Computed values

compound, space group, case, experiment, functional, remark, result
Ba2Au3Si, Imm2, -, -, r²SCAN+rVV10, -, cell volume per atom 27 Å^3/atom
ScAg5, P-62m, -, -, r2SCAN, -, formation enthalpy -0.1 eV per atom
BaGeTeO6, P312, temperature: 300, -, r2SCAN, -, κL along c at 300 K (r2SCAN-BTE) 4.56 W/(m·K)
HgCdPCl, Pna21, -, -, r²SCAN+rVV10, -, cell volume per atom 29 Å^3/atom
Y4AsS2, Cmcm, -, -, r2SCAN, -, crystallographic density Dx 4.99 g cm⁻³; ΔE vs. competing phases 64 meV atom⁻¹; energy of cohesion 5.38 eV per atom; DOS at the Fermi level 0.58 per eV per atom
lithium calcium germanate, I-42m, -, -, r2SCAN, -, computed band gap 5.0 eV
CaGaGeH, P3m1, -, volume 17.90 Å³/atom (diffraction), r²SCAN+rVV10, -, cell volume per atom 17 Å^3/atom
AgInSnSe4, I-4, -, -, "HSE06 with spin-orbit coupling where it matters, over all directions", -, me* 0.18 m0
Ti6Rh7Ga16, Fm-3m, -, -, r2SCAN, -, crystallographic density Dx 8.02 g cm⁻³; ΔE vs. competing phases 65 meV atom⁻¹; energy of cohesion 4.44 eV per atom; DOS at the Fermi level 0.48 per eV per atom
HgZnSeS, R3m, -, -, "strained cells' levels (r²SCAN, without spin-orbit coupling)", -, CBM deformation potential E_def 5.4 eV
LiB6C, Amm2, -, -, DD-r²SCANH, -, computed band gap 2.2 eV
trirutile Cr2MoO6, -, -, -, r²SCAN+U, -, average linear thermal expansion coefficient at 300 K from r2SCAN+U in the full quasi-harmonic approximation 4.4 ppm/K; fraction of the positive contribution to thermal expansion canceled by modes with negative Grüneisen parameters at 300 K (r2SCAN+U) 0.00 %
Sn3Sb4, R-3m, -, -, r²SCAN+rVV10, -, K0 44 GPa
AgHgSbSe2, P21/m, -, -, "Meep, on r²SCAN+rVV10 with the gap of HSE06", -, wire-grid polarizer extinction ratio at 248 nm 23.0 dB; transmission of the wire grid at 248 nm 44 %
Bi2GeO5, Cmc21, -, -, r2SCAN, -, high-frequency dielectric constant ε∞ (r2SCAN) 4.90
Sc2MgO, P63/mmc, (10-12) facet, -, r2SCAN, -, surface energy σ 1.1 J/m^2
AlTa2O6, P21/c, -, -, r²SCANh, without LO-TO splitting, top zone-centre optical mode 872 cm^-1
PtTi3N2, P63/mmc, -, -, r2SCAN, -, "width of the hyperbolic energy window 0.00 eV; metric chroma (C*) 2; lightness L* 79; a* (+ red, − green) 2; b* -1; minimum plasma energy over polarizations 3.30 eV"
Y4As3, R-3m, -, -, r2SCAN, -, formation enthalpy -1.5 eV per atom
Mg2HgSe3, Cc, -, -, "AMSET without the carriers' screening of phonons (r²SCAN's bands fitted to HSE06's, with spin-orbit coupling)", -, "μp at 600 K from AMSET 3 cm²/Vs; p-type PF_max (AMSET, 600 K) 4.8 μW/(cm K²); thermoelectric power from AMSET for 10¹⁹ holes/cm³ at 600 K 467 μV/K; maximum p-type thermoelectric figure of merit at 600 K (assumed κL) 0.25; μh (AMSET, 600 K, second-best axis) 3 cm²/Vs; inverse hole lifetime due to polar phonons in the impurity-free crystal at 600 K 390.8 per ps"
Ba2PrPt, P4/nmm, -, -, r²SCAN+rVV10, -, crystallographic density Dx 5.70 g cm⁻³; ΔE vs. competing phases 44 meV atom⁻¹
Na5Ag2Tl5, R-3m, (01-18) surface, -, r2SCAN, perhaps lowered by a distortion, surface energy σ 0.4 J/m^2
antifluorite dirubidium sulfide, -, -, -, r2SCAN, -, magnetic moment 0.0 μB per atom
CuBeGaSe3, C2221, "temperature: 600, bands: hse06, carriers: electrons, doping: 19", -, strained cells' stresses (r²SCAN), -, longitudinal modulus M passed to AMSET 125 GPa
Ca2NdTaO6, Pc, -, -, r2SCAN, -, crystallographic density Dx 6.20 g cm⁻³; ΔE vs. competing phases -9 meV atom⁻¹
Ti3Sn7O20, Cmmm, -, -, HSE06, -, computed band gap 3.8 eV
sulvanite (Cu3VS4), -, -, -, r2SCAN, -, magnetic moment 0.0 μB per atom
Sn(SCN)2, P-1, -, -, HSE06 with spin-orbit coupling where it matters, -, me* 1.43 m0
scandium tellurate, P212121, -, -, r2SCAN, -, crystallographic density Dx 4.87 g cm⁻³; ΔE vs. competing phases 7 meV atom⁻¹; energy of cohesion 5.73 eV per atom
Gd4O4Se3, Cm, -, Gd4O4Se3 (phase not stated): density 7.35 g/cm³ (directly measured density), r2SCAN, -, crystallographic density Dx 7.48 g cm⁻³; ΔE vs. competing phases -10 meV atom⁻¹; energy of cohesion 6.23 eV per atom
ordered Hf0.75Ti0.25N, R-3m, -, -, PBEsol, -, cell volume per atom 11 Å^3/atom
LiScSeS, R3m, -, -, r2SCAN, -, cell volume per atom 19 Å^3/atom